{"formula": "Ta₂Ba₃Se₉", "sg": "P2₁/c", "xc": "HSE06+D3", "calculated band gap [eV]": 1.71, "experiment": "band gap = 1.6 eV (monoclinic Ba3TM2Se9 type, powder, 298 K, UV-vis diffuse reflectance)"}
{"formula": "rhombohedral boron carbide", "xc": "PBE0", "calculated band gap [eV]": 3.24, "experiment": "band gap = 2.0 eV (icosahedral)"}
{"formula": "HgBaSe₂", "sg": "Pmc2₁", "case": "geometry from r2SCAN plus rVV10 nonlocal correlation", "xc": "r2SCAN0", "calculated band gap [eV]": 2.33, "experiment": "band gap = 1.56 eV (optical diffuse reflectance spectroscopy)"}
{"formula": "Cu₄KAsS₄", "sg": "P2₁", "xc": "r2SCAN", "calculated band gap [eV]": 1.41}